Formula, Space group, Case, Method, Remark, Result, observed
magnesium germanium nitride, R-3m, -, r2SCAN, -, calculated band gap 2.99 eV, "MgGeN2 (Pna21): band gap 4.28 eV (film, optical transmittance)"
ScZrRh2, P4/mmm, -, r2SCAN, -, "density of states within about 0.2 eV of the Fermi level 0.758 states/eV per atom; Drude plasma energy (mean over directions) 5.625 eV; Drude plasma energy (in the basal plane) 5.396 eV; Drude plasma energy (along c) 6.057 eV; resistivity times mean free path, ρλ (mean over directions) 8.671 10⁻¹⁶ Ω m²; resistivity times mean free path, ρλ (in the basal plane) 9.130 10⁻¹⁶ Ω m²", -
Sn3Se4, Pbam, -, PBEsol, -, lowest optical phonon at the zone centre (negative if imaginary) 21.85 cm⁻¹, -
LiAuP2, C2/m, -, LDA, doubtful: it includes the strain energy of another functional's geometry, formation energy -0.31 eV/atom, -
Zr2AuGa, Cmmm, -, MS-PBEl, -, formation energy -0.62 eV/atom, -
Sc4CSeS2, P2/m, -, PBEsol, -, elastic Debye temperature 552.5 K, -
Ca2Rh3Zn, R-3m, -, r2SCAN, -, resistivity from phonons at 300 K (in the basal plane) 38.43 μΩ cm; resistivity from phonons at 300 K (along c) 80.29 μΩ cm; electron-phonon coupling constant λ 0.514; electrons' mean free path at 300 K 5.305 nm, -
Cu3Al5, Pmm2, -, PBEsol, -, electron-phonon coupling constant λ 0.370; electrons' mean free path at 300 K 13.51 nm, -
NaSrCaInBr6, R3, in the NaCaCdInBr6 lattice, r2SCAN, without LO-TO splitting, highest zone-center phonon 213 cm-1, -
Na2AgBi, Cmcm, -, PBEsol, -, hole mass (harmonic mean over directions) 0.321 m_e; shear modulus (Hill average) 13.87 GPa; Young's modulus (Hill average) 35.01 GPa; Poisson's ratio (Hill average) 0.262; longitudinal speed of sound in a polycrystal 2.766 km/s, -
bcc tantalum metal, -, "[110], [001] shear strain component = +6.75%", PBEsol, -, "density of states within about 0.2 eV of the Fermi level 1.382 states/eV per atom; mean Fermi velocity 5.822 10⁵ m/s; Drude plasma energy (mean over directions) 9.096 eV; resistivity times mean free path, ρλ (mean over directions) 4.051 10⁻¹⁶ Ω m²; energy relative to the unstrained cell 20.44 meV/atom; shear stress 5.023 GPa", unstrained Ta (Im-3m): plasma energy 6.2 eV
Ti4TaV3Mn2, Amm2, +2% strain applied along the [100] axis, r2SCAN+SOC, -, "density of states within about 0.2 eV of the Fermi level 1.258 states/eV per atom; energy relative to the unstrained cell 2.919 meV/atom; uniaxial stress, positive in tension 3.170 GPa", -